According to r2SCAN+D3(BJ), Nb3TiS8 (R3m, No. 160) has a density of states within about 0.4 eV of the Fermi energy of 0.358 states/eV per atom, a spin polarization near the Fermi level of 35.67 % and a maximum local spin moment of 0.512 μ_B. At the r2SCAN level, scheelite-type LuVO4 (I41/a) (+1.5% shear strain between [100] and [001]) shows a lowest Γ-point phonon frequency excluding acoustic modes (imaginary reported as negative) of 113.2 1/cm, a ⟨ε∞⟩ of 4.845 and a directionally averaged long-wavelength refractive index of 2.201. According to N12, CuVAs (P4/nmm, No. 129) has a V/N of 13.7 Å3/atom. At the MS-B86bl level, AlTi (P6_3/mmc, No. 194) shows a density of states within about 0.2 eV of the Fermi energy of 1.058 states/eV per atom and a mean Fermi speed of 3.190 10⁵ m/s. At the DSH level, NbScO4 (C2/m, No. 12) (+2.4% biaxial strain in (001), no Poisson relaxation) shows a calculated direct band gap of 6.665 eV. In the lab, unstrained NbScO4 (monoclinic wolframite-type, P2/c) shows a band gap of 4.8 eV (powder, UV-vis diffuse reflectance). According to vdW-DF3-opt2, TaGe2 (P6222) has a density of states within about 0.2 eV of the Fermi energy of 0.376 states/eV per atom. At the r2SCAN+SOC level, MoC (Cmcm, No. 63) shows a V/N of 11.3 Å3/atom. According to r2SCAN, Ca4SeTe3 (Cmmm, No. 65) has a ΔEf of -2.00 eV atom⁻¹. According to PET-MAD-S 1.6 (machine-learned potential), PtPdSr2H8 (C2/m, No. 12) has a lowest Γ-point phonon frequency excluding acoustic modes (imaginary reported as negative) of 63.23 1/cm. According to LDA, Li4PbSb2 (R-3m) has a me* of 0.21 m_0. At the PBEsol level, BiYO4 (C2/c, No. 15) shows a V/N of 13.0 Å3/atom. According to PBEsol+D3(BJ)+SOC, LiYSSe (R3m) has a calculated direct band gap of 2.452 eV. At the r2SCAN level, ZnMgSe2 (R-3m, No. 166) ((0001) biaxial strain, ε = -1%) shows a V/N of 19.4 Å3/atom. At the HSE06 level, CaNa2KH5 (Immm, No. 71) shows a calculated energy band gap of 3.86 eV. According to HSE06, Cd2MgSe2Te (Imm2, No. 44) (in the MgZn2Se2Te lattice) has a calculated energy band gap of 2.36 eV. According to r2SCAN, rutile SnO2 ((100) biaxial strain, ε = +3%) (remark: without LO-TO splitting) has a highest-frequency Γ mode without LO–TO splitting of 739 1/cm. Experiment gives unstrained SnO2 (rutile, P42/mnm) a highest zone-centre phonon of 776 cm⁻¹ (single crystal, B2g, Raman). According to optB88-vdW, Zr2ScMgN (P4/mmm, No. 123) has a ΔEf of -0.87 eV atom⁻¹. According to HSE06, Ba2HfS2Se2 (I4/mmm) (+1.2% biaxial strain in the (001) plane) has a V/N of 29.3 Å3/atom. At the PET-OMat-S (machine-learned potential) level, Ni4BC (P4/mmm, No. 123) shows a ΔEf of 0.01 eV atom⁻¹. According to TPSS, L12 Pt3Co (+2.4% [110]/[001] shear strain) has a density of states within about 0.2 eV of the Fermi energy of 1.048 states/eV per atom, a mean Fermi speed of 3.503 10⁵ m/s, a spin polarization near the Fermi level of -21.15 %, a maximum local spin moment of 2.045 μ_B, a ΔE vs. the undeformed cell of 3.361 meV per atom and a shear stress of 3.100 GPa. When unstrained Pt3Co (Cu3Au type, Pm-3m) is measured, the ordered moment is 1.64 μB (for Co, atomically ordered). At the r2SCAN level, InGaAl4P2As4 (Cm) (on the lattice of InGaAl4P2Sb4) shows a lowest Γ-point phonon frequency excluding acoustic modes (imaginary reported as negative) of 76.44 1/cm. At the HSE06 level, Ga2Ti2La (I4/mmm, No. 139) (remark: doubtful: it includes the strain energy of another functional's geometry) shows a ΔEf of -0.47 eV atom⁻¹. According to r2SCAN, Cr3VZr4Ge4 (C2/m, No. 12) (remark: doubtful: the cells may be in different spin or electronic states, so their differences needn't come from the stated change) has a V/N of 17.3 Å3/atom. According to r2SCAN, RhPtMo6 (Pm-3, No. 200) has a V/N of 15.3 Å3/atom. At the r2SCAN level, GeSi11C2 (R3m, No. 160) (-2.4% uniaxial strain parallel to [0001]) shows a cell length a of 3.672 Å, a c of 61.91 Å, a density of 2.795 g/cm^3, a mean distance to the closest neighbouring atom of 2.158 Å, a minimum first-shell distance around Ge of 2.292 Å and a distance from Ge to its farthest first-shell neighbor of 2.334 Å. According to LDA, HgP2 (P6_3/mmc, No. 194) (pressure: 8 GPa) (remark: doubtful: it relaxed to a cell whose proportions differ from the given one's by over 8%) has a V/N of 17.1 Å3/atom. According to MS0, SnRh2Mn (I4/mmm, No. 139) has a ΔEf of -0.60 eV atom⁻¹. At the MACE-MPA-0 (machine-learned potential) level, Ti4RhPd (P4/mmm) shows a c44 of 86.85 GPa, a Hill-averaged Poisson ratio of 0.331, a longitudinal wave velocity of the polycrystalline aggregate of 6.063 km/s, an isotropic aggregate VS of 3.045 km/s and a θD^el of 405.7 K. At the SG4 level, CuRhCa2N (P4/mmm, No. 123) shows a lowest Γ-point phonon frequency excluding acoustic modes (imaginary reported as negative) of 27.93 1/cm. At the HSE06 level, HfK2BaSe3S (P1, No. 1) (remark: doubtful: it includes the strain energy of another functional's geometry) shows a ΔEf of -1.67 eV atom⁻¹. According to TM, Cu2Pt3Sr (P6/mmm, No. 191) (remark: doubtful) has a density of states within about 0.2 eV of the Fermi energy of 0.528 states/eV per atom. According to PET-OMAD-S (machine-learned potential), Zn2SrSiAs (I4mm, No. 107) (remark: without LO-TO splitting) has a highest-frequency Γ mode without LO–TO splitting of 277 1/cm.